| compound | symmetry | system | method | remark | result | experiment |
|---|---|---|---|---|---|---|
| monoclinic MoNi2Si2 | C2/c | - | r2SCAN meta-GGA | - | volume 12 Å^3/atom | - |
| cubic Mg3VO4 | Pm-3m | - | r2SCAN+U | - | shear modulus 128 GPa; Young modulus 307 GPa | - |
| cubic AgAt (silver astatide) | F-43m | - | r2SCAN+rVV10 | - | magnetization M 0.0 Bohr magnetons per atom | - |
| half-Heusler MnNiAs(110) surface | - | - | r2SCAN meta-GGA | - | surface energy σ 1.4 J m-2 | - |
| rhombohedral Li11Ni13O32(10-11) surface | R32 | - | r2SCAN meta-GGA | - | surface energy σ 1.3 J m-2 | - |
| orthorhombic Ga3SbAs2 | I222 | - | r2SCAN+rVV10 | - | calculated smallest direct gap 0.74 eV | - |
| CoScZrO5 | Pbca | - | r2SCAN+U | - | magnetization M 0.0 Bohr magnetons per atom | - |
| monoclinic VPS3 (vanadium phosphorus trisulfide) | C2/m | - | r2SCAN+rVV10 | - | E_f -0.8 eV/atom | - |
| orthorhombic BiThPaO6 | Imm2 | - | r2SCAN meta-GGA | - | volume 14 Å^3/atom | - |
| tetragonal AlN (aluminum nitride) | P42/mnm | - | G₀W₀@r2SCAN | - | calculated smallest direct gap from G0W0 with spin-orbit coupling 6.00 eV; calculated offset of the smallest direct gap above the band gap in G0W0 with SOC 0.00 eV | - |
| cubic CaF2 (calcium fluoride) | Fm-3m | - | r2SCAN meta-GGA | - | incompressibility 90 GPa | bulk modulus 82.74 GPa |
| orthorhombic SrSc2O2 | Cmmm | - | r2SCAN meta-GGA | the magnetic order is undecided | maximum local magnetic moment 0.11 μ_B; μ_0M 0.03 T; absolute DOS spin polarization at E_F 10 % | - |
| monoclinic RuVO5 | P2/c | - | r2SCAN+rVV10 | - | E(lowest non-FM order) − E(FM) -141 meV per magnetic atom | - |
| tetragonal PtGaSi | P4/nmm | - | r2SCAN meta-GGA | - | magnetization M 0.0 Bohr magnetons per atom | - |
| tetragonal BaAgZnO3 | P4/nmm | - | r2SCAN meta-GGA | - | E_f -1.3 eV/atom | - |
| tetragonal TiO2 (titania) | I-42d | (110) facet | r2SCAN meta-GGA | perhaps lowered by a distortion | surface energy σ 1.0 J m-2 | TiO2 (rutile, P42/mnm): mean surface energy 2.2 J/m² (anhydrous surface) |
| monoclinic CaFeScO4 | P21/m | - | r2SCAN+U | - | signed distance to the hull of all other phases (positive above) 11 meV/atom | - |
| cubic TiMn2Rh | Fm-3m | - | r2SCAN meta-GGA | - | volume 14 Å^3/atom | - |
| Fe3Pt8Al | C2/m | - | r2SCAN meta-GGA | - | maximum local magnetic moment 3.38 μ_B; μ_0M 0.80 T; absolute DOS spin polarization at E_F 33 %; E(lowest non-FM order) − E(FM) 19.2 meV per magnetic atom | - |
| trigonal Hf3ZrCrFeAl6 | P3m1 | double counting: fixed, bands: pbesol, kelvin: 600 | PBEsol+DMFT at 600 K with a fixed double counting | - | minimum of the magnetic-ion character at the VBM and at the CBM (DMFT, 0 if gapless or if the gap is set by a wide band) 0.00 % | - |
| monoclinic Hf3Nb5S4 | C2/m | - | r2SCAN meta-GGA | - | magnetization M 0.0 Bohr magnetons per atom | - |
| orthorhombic CrGe3 | Pmma | - | r2SCAN meta-GGA | - | density 5.60 g/cm^3; cohesion energy 3.68 eV/atom; D(E_F) 0.186 per eV per atom | - |
| rhombohedral CoSnO3 (cobalt metastannate) | R3c | - | r2SCAN+U | - | largest altermagnetic splitting between spin-up and spin-down bands 0.21 eV; mean altermagnetic spin-splitting energy ⟨ΔE⟩ 0.029 eV; energy by which the lowest altermagnetic ordering is favored over its best non-AM competitor 5.2 meV per magnetic atom | - |
| monoclinic LaCoO3 (lanthanum cobalt oxide) | C2/c | - | r2SCAN+U | - | volume 12 Å^3/atom | volume 11.11 Å³/atom (diffraction) |
| rhombohedral MnRu7Si8 | R3 | - | r2SCAN meta-GGA | - | E_f -0.6 eV/atom | - |
| safflorite (cobalt diarsenide) | Pnnm | (001) facet, no spin | r2SCAN meta-GGA | - | surface energy σ 1.4 J m-2 | - |
| tetragonal Cu3ZnTe4(110) surface | I-42m | - | r2SCAN+rVV10 | - | E_vac − E_F 5.1 eV | - |
| orthorhombic Li2(B2H7)(BH4) | Cmmm | - | r2SCAN meta-GGA | - | volume 8 Å^3/atom | - |
| GaNb3N6 | P21/m | - | r2SCAN meta-GGA | - | E_f -0.9 eV/atom | - |
| monoclinic CuIr2O5 | P21 | - | r2SCAN meta-GGA | - | volume 11 Å^3/atom | - |
| trigonal NaSr2CdSnBi(0001) surface | P3m1 | - | r2SCAN+rVV10 | may be polar | surface energy σ 0.7 J m-2 | - |
| Al3C | P3 | - | r2SCAN meta-GGA | - | density 2.85 g/cm^3; signed distance to the hull of all other phases (positive above) 71 meV/atom; cohesion energy 4.65 eV/atom; D(E_F) 0.19 per eV per atom | - |